DFT results

orthorhombic Ca3SeC3 (space group Cmmm), +1.5% uniaxial strain along [010], other dimensions held by DFT-PBEsol → calculated direct gap Eg,dir 0.420 eV
monoclinic In2Hf2O7 (space group C2/m) by DFT-HSE06 → calculated direct gap Eg,dir 4.340 eV
triclinic Cs2Bi2O5 (space group P1), -0.75% uniaxial strain along [100] by BEEF-vdW → calculated direct gap Eg,dir 1.544 eV
rhombohedral ordered Cd0.25Zn0.75Te (space group R3m) by PBE0 → calculated direct gap Eg,dir 2.573 eV
LiNbOsPb (space group F-43m), on the lattice of LiNbOsSn by DFT-HSE06 → calculated direct gap Eg,dir 1.871 eV
KMgBi (space group P4/nmm), at 2 GPa by GW (G0W0 from r2SCAN) → calculated direct gap Eg,dir 1.599 eV; vs experiment: KMgBi (P4/nmm) at ambient pressure: band gap 0.02 eV (single crystal, 5.2 K, scanning tunnelling spectroscopy)
rhombohedral RbYSe2 (space group R-3m) by DD-PBE0 → calculated direct gap Eg,dir 3.881 eV
tetragonal ordered Mg0.5Cd0.5SnP2 (space group I-4) by SCAN → calculated direct gap Eg,dir 1.188 eV
trigonal SrZn2P2 (space group P-3m1) by HSE06@PBE → calculated direct gap Eg,dir 1.782 eV; vs experiment: smallest direct gap 1.89 eV (powder, diffuse reflectance)
monoclinic Sr2MgTeO6 (space group C2/m) by DFT (LDA) → calculated direct gap Eg,dir 2.881 eV
orthorhombic HgZn2SSe2 (space group Imm2) by DFT-HSE06 → calculated direct gap Eg,dir 1.415 eV
trigonal ordered Mg0.25Hg0.75Te (space group P3m1) by B3PW91 → calculated direct gap Eg,dir 0.706 eV